Calculated properties

* NaLiBe2P2 (P-3m1): vdW-DF2 mean atomic volume 16.2 A^3/atom
* tetragonal strontium trisulfide (No. 113): r2SCAN ΔHf -1.22 eV per atom
* tetragonal YAgNiGe2 (No. 119): r2SCAN mean atomic volume 17.7 A^3/atom
* tetragonal Ag2InBS4 (No. 82), +1% isotropic strain within the (001) plane: PBEsol minimum optical phonon frequency ω_min at the Γ point (imaginary modes negative) 27.07 cm^-1
* monoclinic La2PtSi3 (No. 5): HSEsol theoretical Eg 0.00 eV
* monoclinic ScGaAl2N4 (No. 8): SevenNet-l3i5+D3(BJ) (machine-learned potential) bulk modulus B0 179 GPa
* tetragonal Rb2AsOF5 (No. 107), (110) plane strained biaxially by +1%, remaining dimensions unchanged: r2SCAN (remark: without LO-TO splitting) top zone-centre optical mode 872 cm^-1
* cubic In4N3P (No. 215): r2SCAN+D3(BJ)-ATM ΔHf -0.05 eV per atom
* monoclinic ZnAl2GeN4 (No. 6), constrained to the ZnAl2SnN4 lattice: HSE06 minimum optical phonon frequency ω_min at the Γ point (imaginary modes negative) 149.5 cm^-1
* rhombohedral RbSrCaO6I (No. 146): r2SCAN minimum optical phonon frequency ω_min at the Γ point (imaginary modes negative) 82.79 cm^-1, orientationally averaged electronic relative permittivity εr,∞ 3.021, directionally averaged long-wavelength refractive index 1.738
* tetragonal Sr2Pd (No. 139): PBEsol mean atomic volume 33.0 A^3/atom
* trigonal BeZnS2 (No. 156): WC minimum optical phonon frequency ω_min at the Γ point (imaginary modes negative) 108.1 cm^-1
* monoclinic MoPt (No. 11): SCAN (remark: doubtful: it includes the strain energy of another functional's geometry) ΔHf -0.27 eV per atom
* tetragonal Cr3MnGa2 (No. 99): HSE03 minimum optical phonon frequency ω_min at the Γ point (imaginary modes negative) 139.5 cm^-1
* monoclinic CoPt2Ni (No. 12): optPBE-vdW magnetic moment 0.86 μB/atom
* La2Cu2Zn (Immm): r2SCAN+rVV10 ΔHf -0.21 eV per atom
* B20-type manganese monogermanide, at p = 10 GPa: PBEsol minimum optical phonon frequency ω_min at the Γ point (imaginary modes negative) 151.1 cm^-1
* C-type lutetium disilicate: HISS theoretical Eg 7.47 eV [experiment: optical gap 7.15 eV (10 K, exciton peak in synchrotron VUV luminescence excitation)]
* rhombohedral CsNaLiAs (No. 160): HSE06 mean atomic volume 32.8 A^3/atom
* tetragonal Nb2Ge (No. 129): PBEsol density of electronic states g(E) within roughly 0.2 eV on either side of the Fermi level 0.545 states/eV per atom, direction-averaged Drude plasma frequency 4.372 eV, basal-plane Drude plasma energy ħω_p 4.731 eV, free-carrier plasma energy in the c direction 3.544 eV, direction-averaged ρλ 13.26 10⁻¹⁶ Ω m², bulk resistivity × MFP, basal plane 12.04 10⁻¹⁶ Ω m²
* ZrGeO4 (C2221): PBEsol density 2.463 g cm⁻³, avg. NN distance rNN 1.774 angstrom, unit cell dimension a 8.501 angstrom, cell length b 8.501 angstrom, length of lattice vector c 8.504 angstrom, mean bond length between the Zr site and its 4 nearest neighbours 1.940 angstrom
* Pd5Si (R32): PBEsol ΔHf -0.30 eV per atom
* trigonal V2SSeTe2 (No. 156): BEEF-vdW density of electronic states g(E) within roughly 0.2 eV on either side of the Fermi level 0.853 states/eV per atom, spin polarization near EF 72.82 %, max. atomic spin moment ms 1.304 μ_B
* rhombohedral RbBa2TlI6 (No. 146): r2SCAN mean atomic volume 54.0 A^3/atom